compound; space group; case; method; remark; result; observed
NbRh2Hg; I4/mmm; -; rVV10; -; "density of states within about 0.2 eV of the Fermi level 0.440 states/eV per atom; mean Fermi velocity 5.389 10⁵ m/s"; -
VPt; P2_1/m; -; GGA-PBEsol; doubtful: it relaxed to a cell whose proportions differ from the given one's by over 8%; "density of states within about 0.2 eV of the Fermi level 0.960 states/eV per atom; mean Fermi velocity 3.192 10⁵ m/s"; -
NbMoSSe3; P3m1; -; HISS; -; density of states within about 0.2 eV of the Fermi level 0.350 states/eV per atom; -
TiNb3C2N2; P4/mmm; -; r²SCAN; -; density of states within about 0.2 eV of the Fermi level 0.371 states/eV per atom; -
Heusler NbCo2Al; Fm-3m; +1.5% shear strain between [001] and [110]; r2SCAN+rVV10; -; "density of states within about 0.2 eV of the Fermi level 0.210 states/eV per atom; mean Fermi velocity 4.537 10⁵ m/s; spin polarisation near the Fermi level 99.97 %; largest spin moment on one atom 1.183 μB; energy relative to the unstrained cell 1.252 meV/atom; shear stress 2.063 GPa"; unstrained NbCo2Al (Fm-3m): ordered moment 0.67 μB (for Co)
Mo3CuAl4; P4/mmm; -; r²SCAN; -; density of states within about 0.2 eV of the Fermi level 0.542 states/eV per atom; -
Nb2WAl3; R-3m; -; HSE; -; density of states within about 0.2 eV of the Fermi level 0.477 states/eV per atom; -
PtRhAl2; I-4m2; -; GGA-PBEsol; -; "density of states within about 0.2 eV of the Fermi level 0.417 states/eV per atom; mean Fermi velocity 5.665 10⁵ m/s; shear modulus (Hill average) 34.35 GPa; Young's modulus (Hill average) 97.41 GPa; elastic constant C11 244.5 GPa; elastic constant C12 235.5 GPa"; -
Sr2GaSi; Amm2; -; HSEsol; -; "density of states within about 0.2 eV of the Fermi level 0.299 states/eV per atom; mean Fermi velocity 4.407 10⁵ m/s"; -
Ti2AuC; R3m; -; optPBE-vdW; -; "density of states within about 0.2 eV of the Fermi level 1.034 states/eV per atom; mean Fermi velocity 1.649 10⁵ m/s"; -
TiGe; Cmcm; -; r²SCAN; -; "density of states within about 0.2 eV of the Fermi level 0.479 states/eV per atom; Drude plasma energy (mean over directions) 2.813 eV; resistivity times mean free path, ρλ (mean over directions) 21.61 10⁻¹⁶ Ω m²"; -
FeAlGe; P4/nmm; -; DFT-LDA; -; "density of states within about 0.2 eV of the Fermi level 0.594 states/eV per atom; shear modulus (Hill average) 83.79 GPa; Young's modulus (Hill average) 211.7 GPa; elastic constant C11 270.1 GPa; elastic constant C12 53.14 GPa; elastic constant C13 101.1 GPa"; -
SrGa2; P6/mmm; -; OFR2; -; "density of states within about 0.2 eV of the Fermi level 0.426 states/eV per atom; mean Fermi velocity 5.396 10⁵ m/s"; -
Mg4IrCuIn2; P-6m2; -; r2SCAN+rVV10; -; density of states within about 0.2 eV of the Fermi level 0.346 states/eV per atom; -
PtCuAl2; I4/mmm; -; r²SCAN; -; "density of states within about 0.2 eV of the Fermi level 0.206 states/eV per atom; mean Fermi velocity 11.81 10⁵ m/s; Drude plasma energy (mean over directions) 7.407 eV; Drude plasma energy (in the basal plane) 7.372 eV; Drude plasma energy (along c) 7.475 eV; resistivity times mean free path, ρλ (mean over directions) 10.71 10⁻¹⁶ Ω m²"; -
Pd2AuSn2; P3m1; under 3 GPa; HSE; -; density of states within about 0.2 eV of the Fermi level 0.268 states/eV per atom; -